formula; space group; theory; remark; result; experiment
tetragonal LaCuOS; P4/nmm; revPBE+D3; -; volume 16 Å³/atom; volume 17.00 Å³/atom (diffraction)
antifluorite Mg₂Sn; Fm-3m; r2SCANh; -; "isotropic shear modulus 37.0 GPa; isotropic Young's modulus 88.2 GPa; isotropic Poisson's ratio 0.192; elastic constant C11 91.2 GPa; elastic constant C12 26.0 GPa; elastic constant C13 26.0 GPa"; shear modulus 34.2 GPa (Voigt average from measured stiffnesses), C11 82.4 GPa (sound velocities), C12 20.8 GPa
orthorhombic KVO₃; Pbcm; PBE0; -; volume 16 Å³/atom; volume 15.87 Å³/atom (diffraction)
trirutile CoSb₂O₆; -; PBEsol; in its own antiferromagnetic order; magnetic moment 0.0 μB/atom; -
hexagonal P₄O₁₀; -; r2SCAN+D3; -; volume 14 Å³/atom; volume 14.59 Å³/atom (diffraction)
CdO; Fm-3m; r2SCAN; -; formation energy -1.3 eV/atom; formation enthalpy -61.7 kcal/mol (monteponite, 298 K)
tetragonal VMoO₅; P4/n; BLYP; -; spin moment of V 0.51 μB; ordered moment 0.41 μB (for V, 2 K, neutron powder diffraction)
monoclinic RbBiGeS₄; P2₁/c; r2SCAN; -; volume 28 Å³/atom; volume 27.41 Å³/atom (153 K, diffraction)
natrotantite (Na₂Ta₄O₁₁); -; B3LYP; -; formation energy -3.0 eV/atom; -
cubic ZrB₁₂; Fm-3m; SCAN; -; "elastic constant C33 466 GPa; elastic constant C44 269 GPa; elastic constant C66 269 GPa"; C44 265 GPa (low-temperature measurement)
zircon-type BiVO₄; -; rVV10; -; "isotropic shear modulus 34.0 GPa; isotropic Young's modulus 92.9 GPa; isotropic Poisson's ratio 0.366; elastic constant C11 197 GPa; elastic constant C12 41.4 GPa; elastic constant C13 83.5 GPa"; -
paramelaconite (Cu₄O₃); -; LDA; -; volume 11 Å³/atom; volume 12.09 Å³/atom (diffraction)
Heusler Co₂FeGa; -; r2SCAN; -; lattice constant a 5.671 Å; a = 5.737 Å
CdCl2-type CoCl2; R-3m; B3LYP; "it relaxed far from the starting structure; of the electrons alone, at long wavelengths"; "refractive index 1.59; birefringence 0.329"; refractive index 1.51 (at 630 nm)
layered LiVO₂; R-3m; RPBE; -; spin moment of V 1.31 μB; -
cubic Ag₂MoO₄; Fd-3m; HSE06+D3; D3 may have made this false; formation energy -1.1 eV/atom; formation enthalpy -840.6 kJ/mol (298.15 K)